Simulation summary

crystal	symmetry	method	average volume per atom [Å³ per atom]	experiment
B2MnNb2	P4/mbm, tetragonal	DFT-r2SCAN	12	-
Ba4AlSi3	Amm2	DFT-r2SCAN	33	-
double perovskite strontium magnesium molybdenum oxide	I4/m, tetragonal	r2SCAN+U	12	Sr2MgMoO6 (P-1): volume = 12.27 Å³/atom (diffraction)
Au3CsTe3	Pm-3n, cubic	r2SCAN+rVV10	32	-
Ga9Lu3Pt2	Immm, orthorhombic	DFT-r2SCAN	18	-
ordered ZnTe0.5S0.5	Cm, monoclinic	r2SCAN+rVV10	23	-
HfSe2S	P21/m	DFT-r2SCAN	23	-
AlGa2InO6	C2/c, monoclinic	DFT-PBEsol	11	-
NO3Br	P212121	HSE06+D3	17	-
scheelite-type dysprosium orthoniobate	-	DFT-HSE06	12	-
F6H6O2Ti	P4_12_12, tetragonal	r2SCAN+rVV10	9	-
A15 trimolybdenum silicide	Pm-3n, cubic	DFT-r2SCAN	15	volume = 14.61 Å³/atom (diffraction)
S4Sc2Zn thiospinel	-	HSEsol	20	-
AsLiSr	Pnma, orthorhombic	DFT-r2SCAN	23	volume = 23.13 Å³/atom (295 K, diffraction)
Mg2Cd3TeS4	I-4m2	r2SCAN+rVV10	26	-
Ag5Cl12In2	C2/m, monoclinic	DFT-r2SCAN	25	-